First-principles data

Calculations on TiSTe (space group P63mc) with DFT (LDA) (remark: doubtful) yield a density of states N(E) averaged over approximately EF ± 0.2 eV of 0.613 states/eV per atom.

With DFT-PBEsol, we obtain for trigonal In₃AsSb₂ (space group P3m1) (remark: doubtful) a density of states N(E) averaged over approximately EF ± 0.2 eV of 0.041 states/eV per atom.

Calculations on cubic MnS (manganese sulfide) (space group Fm-3m) with DFT (LDA) (remark: not the ground state) yield a density of states N(E) averaged over approximately EF ± 0.2 eV of 0.587 states/eV per atom, an average electron speed at the Fermi level of 6.022 10⁵ m/s, a spin polarization ratio near the Fermi energy of -19.74 % and a largest single-site spin moment (m_max) of 4.105 μB. As measured, it has an ordered moment of 4.54 μB (for Mn, at 4.2 K, by neutron diffraction).

Calculations on tetragonal Ba₂RuSnO₆ (space group P4/mmm) with DFT-PBE yield a density of states N(E) averaged over approximately EF ± 0.2 eV of 0.307 states/eV per atom and a spin polarization ratio near the Fermi energy of -62.74 %.

With DFT-PBE, we obtain for trigonal NbVN₂ (space group P3m1) (+1% uniaxial strain along [1-100]) (remark: doubtful: the average over energy may be far from the value at the Fermi level itself, and can even change the other way) a density of states N(E) averaged over approximately EF ± 0.2 eV of 0.571 states/eV per atom.

Calculations on orthorhombic Hf₃V₂N₅ (space group Immm) with DFT (LDA) yield a density of states N(E) averaged over approximately EF ± 0.2 eV of 0.591 states/eV per atom.

With LDA (VWN), we obtain for WRu (space group P4/mmm) a density of states N(E) averaged over approximately EF ± 0.2 eV of 0.991 states/eV per atom and an average electron speed at the Fermi level of 6.021 10⁵ m/s.

Calculations on PdPtGeSi (space group Pm) with DFT-r2SCAN yield a density of states N(E) averaged over approximately EF ± 0.2 eV of 0.259 states/eV per atom.

Calculations on CoZnTe2 (space group P-3m1) (-1.5% uniaxial strain along [11-20]) with rSCAN yield a density of states N(E) averaged over approximately EF ± 0.2 eV of 0.711 states/eV per atom and an average electron speed at the Fermi level of 4.217 10⁵ m/s.

With revTPSS, we obtain for rhombohedral CrPC (space group R-3m) a density of states N(E) averaged over approximately EF ± 0.2 eV of 0.631 states/eV per atom.

Calculations on trigonal Co₂AlPb₂ (space group P-3m1) (-1% biaxial strain in the (0001) plane) with DFT (LDA) yield a density of states N(E) averaged over approximately EF ± 0.2 eV of 0.839 states/eV per atom, a strain energy Es of 2.117 meV/atom and an average in-plane stress (tensile positive) of -1.640 GPa.

Calculations on orthorhombic FePtNi₂ (space group Pmma) with DFT-PBEsol yield a density of states N(E) averaged over approximately EF ± 0.2 eV of 0.749 states/eV per atom, a spin polarization ratio near the Fermi energy of -54.78 % and a largest single-site spin moment (m_max) of 2.987 μB.

Calculations on tetragonal Ti₂Mo₂CN (space group I-4m2) (at 6 GPa) with DFT-r2SCAN yield a density of states N(E) averaged over approximately EF ± 0.2 eV of 0.791 states/eV per atom.

With DFT (LDA), we obtain for Sn3C2Ge (space group I-4m2) a density of states N(E) averaged over approximately EF ± 0.2 eV of 0.040 states/eV per atom, an arithmetic mean of the Voigt and Reuss shear moduli of 64.46 GPa, a Young's modulus E in the Hill approximation of 159.8 GPa, a C11 of 202.0 GPa, a C12 of 35.01 GPa and a C13 of 71.25 GPa.

With DFT (LDA), we obtain for tetragonal Fe₂PtNi₅ (space group P4/mmm) (+1% uniaxial strain along [001]) a density of states N(E) averaged over approximately EF ± 0.2 eV of 0.892 states/eV per atom, a spin polarization ratio near the Fermi energy of -58.89 % and a largest single-site spin moment (m_max) of 2.803 μB.

With SCAN, we obtain for tetragonal NiAgCu₂ (space group I-4m2) (+2.4% uniaxial strain along [110]) a density of states N(E) averaged over approximately EF ± 0.2 eV of 0.441 states/eV per atom and an average electron speed at the Fermi level of 5.955 10⁵ m/s.